Simulation summary

According to r²SCAN, Sr2PtZn3 in Cm has a volume of 23.6 Å³/atom. At the r²SCAN level, SrMg$_{4}$Ga$_{2}$ in Cmmm, No. 65 shows a volume of 23.7 Å³/atom. According to r²SCAN, Ti$_{4}$Cd$_{2}$O in C2/m, No. 12 has a volume of 16.1 Å³/atom. According to r²SCAN, cubic SrVO$_{3}$ has a volume of 11.3 Å³/atom. Experimentally, SrVO3 (Pm-3m) has a volume of 11.35 Å³/atom (diffraction). According to r²SCAN+rVV10, Ca3Al2Si3O12 in Ia-3d has a volume of 10.3 Å³/atom. As measured, it has a volume of 10.37 Å³/atom (103 K, diffraction). According to r²SCAN+rVV10, Zr2P3S in P4mm has a volume of 16.9 Å³/atom. At the r²SCAN level, Mg$_{2}$VO$_{4}$ in I4/mmm, No. 139 shows a volume of 10.6 Å³/atom. At the r²SCAN level, Ag$_{4}$Hg in I4/m, No. 87 shows a volume of 18.1 Å³/atom. At the r²SCAN level, CaTiN2 in R-3m shows a volume of 11.5 Å³/atom. When CaTiN2 (Pmmn) is measured, the volume is 13.41 Å³/atom (293 K, diffraction). According to r²SCAN+rVV10, In$_{3}$Se$_{2}$ in R$\bar{3}$m, No. 166 has a volume of 26.3 Å³/atom. According to r²SCAN, Ti3OsB4 in Pmmm has a volume of 10.0 Å³/atom. According to r²SCAN, tantalum hemicarbide (Ta$_{2}$C) in P$\bar{3}$1m, No. 162 has a volume of 13.8 Å³/atom. When Ta2C (P-3m1) is measured, the volume is 13.77 Å³/atom (293 K, diffraction). According to r²SCAN, Fe$_{4}$CoSi in P4/mmm, No. 123 has a volume of 11.2 Å³/atom. At the r²SCAN level, ScZnIn in P-62m shows a volume of 20.1 Å³/atom. According to r²SCAN, PdPt$_{4}$ in I4/m, No. 87 has a volume of 15.2 Å³/atom. At the r²SCAN+rVV10 level, Pt$_{2}$InSe$_{3}$ in P$\bar{3}$m1, No. 164 shows a volume of 21.1 Å³/atom. At the r²SCAN level, Sc$_{3}$Ir in Pnma, No. 62 shows a volume of 21.4 Å³/atom. According to r²SCAN, CdAlSbTe in R3m, No. 160 has a volume of 32.0 Å³/atom. At the r²SCAN level, La$_{3}$SiN$_{4}$F in Pnma, No. 62 shows a volume of 14.7 Å³/atom. At the r²SCAN level, In$_{2}$SbTe in P4/mmm, No. 123 shows a volume of 29.0 Å³/atom. According to r²SCAN, Ti$_{4}$GaN$_{2}$ in P6$_{3}$/mmc, No. 194 has a volume of 12.7 Å³/atom. At the r²SCAN+U level, Cu2NiO3 in Pmmn shows a volume of 9.8 Å³/atom. According to r²SCAN, CsCuMgS2 in Cmme has a volume of 26.0 Å³/atom. At the r²SCAN level, Sr$_{6}$Fe(CN$_{2}$)$_{2}$N$_{3}$ in P2$_{1}$2$_{1}$2, No. 18 shows a volume of 17.6 Å³/atom. Experiment gives Sr6Fe(CN2)2N3 (P21212) a volume of 17.62 Å³/atom (295 K, diffraction).